First-principles data

| formula | symmetry | case | experiment | method | remark | volume [Å³/atom] |
|---|---|---|---|---|---|---|
| Ag5Se2Cl | C2/m | - | - | DFT (r2SCAN) | - | 21.5 |
| Sr3SnH2 | Cmcm | - | - | DFT (r2SCAN) | - | 27.1 |
| Cu2FeGeSe4 | Pmn21 | - | - | DFT (PBEsol) | not the ground state | 21.1 |
| ZrTiS4 | P2/m | -1.5% biaxial strain in the (100) plane | - | HSE06+D3 | - | 20.7 |
| ordered Hg0.25Cd0.75Te | R3m | - | - | DFT (r2SCAN) | - | 35.3 |
| SrO6Br2 | C2/c | - | - | SevenNet-0 (machine-learned potential) | - | 17.4 |
| In3Ga2N5 | C2/m | - | - | PET-OMAD-S (machine-learned potential) | - | 11.4 |
| SrVAsO6 | P312 | - | - | DFT (PBEsol) | - | 12.7 |
| CuGe2As3 | Cc | at 2 GPa | - | DFT (PBEsol) | - | 21.4 |
| K2CaBr4 | I4/mmm | - | - | DFT-LDA | - | 34.2 |
| ordered Hg0.75Zn0.25Te | Fmm2 | - | - | DFT (PBEsol) | - | 32.7 |
| Ba2LaCoO6 | Fm-3m | - | - | MACE-MPA-0 (machine-learned potential) | - | 15.0 |
| ordered Mg0.5Cd0.5GeAs2 | P1 | - | - | SevenNet-l3i5+D3(BJ) (machine-learned potential) | - | 24.9 |
| Nb5Pb | Cmmm | - | - | hybrid DFT (HSE06) | - | 18.6 |
| C22H18B2 | P21/c | at 4 GPa | C22H18B2 (P21/c) at ambient pressure: volume = 9.31 Å³/atom (108 K, diffraction) | HSE06+D3 | - | 7.7 |
| HgCr2O4 | I41/amd | -3% biaxial strain in the (100) plane | unstrained HgCr2O4 (Fd-3m): volume = 11.53 Å³/atom (293 K, diffraction) | hybrid DFT (HSE06) | - | 11.3 |
| MgRhNiIn | F-43m | - | - | DFT (PBEsol) | - | 14.9 |
| BaCa2Zn2CdSn | R3m | - | - | PET-OMAD-S (machine-learned potential) | - | 28.0 |
| C5H12N2S | P21/c | at 2 GPa | C5H12N2S (P21/c) at ambient pressure: volume = 9.82 Å³/atom (293 K, diffraction) | r²SCAN+D3(BJ) | - | 7.7 |
| ordered Ga0.2Al0.8As0.8Sb0.2 | Imm2 | +1.5% biaxial strain in the (001) plane | - | DFT (r2SCAN) | - | 24.4 |
| RbNa2Tl3I6 | C2/m | - | - | DFT (r2SCAN) | - | 41.5 |
| CH2ClI | Pna21 | -0.5% biaxial strain in the (001) plane | unstrained CH2ClI (Pna21): volume = 20.71 Å³/atom (180 K, diffraction) | PET-OMat-S+D3(BJ) (machine-learned potential) | - | 19.2 |
| C3H5I5NNb | Pna21 | - | - | PET-MAD-S 1.6+D3(BJ) (machine-learned potential) | - | 23.5 |
| Mn2Fe5Pd3 | P2/m | - | - | SevenNet-l3i5 (machine-learned potential) | - | 12.7 |
| Co2Zn2CdSn | Amm2 | - | - | DFT (r2SCAN) | - | 16.7 |
| Hf5Zn4Al | P4/mmm | - | - | hybrid DFT (HSE06) | - | 18.1 |
| KMnBiCl6 | P312 | spins alternating (10-11) planes | - | DFT (PBEsol) | - | 29.9 |
| Zr3NiGe2Si2 | Pmm2 | at 10 GPa | - | DFT (PBEsol) | - | 15.7 |
| ordered SnS0.4Se0.2Te0.4 | R-3m | +1.6% biaxial strain in the (0001) plane | - | DFT (r2SCAN) | - | 28.4 |
| CsCl-type IrAl | - | at 4 GPa | - | DFT (PBEsol) | - | 13.2 |
| Cd3W2N6 | I4/mmm | - | - | DFT (r2SCAN) | - | 13.2 |
| MgFePdPt | Pmmm | - | - | DFT (PBEsol) | - | 14.4 |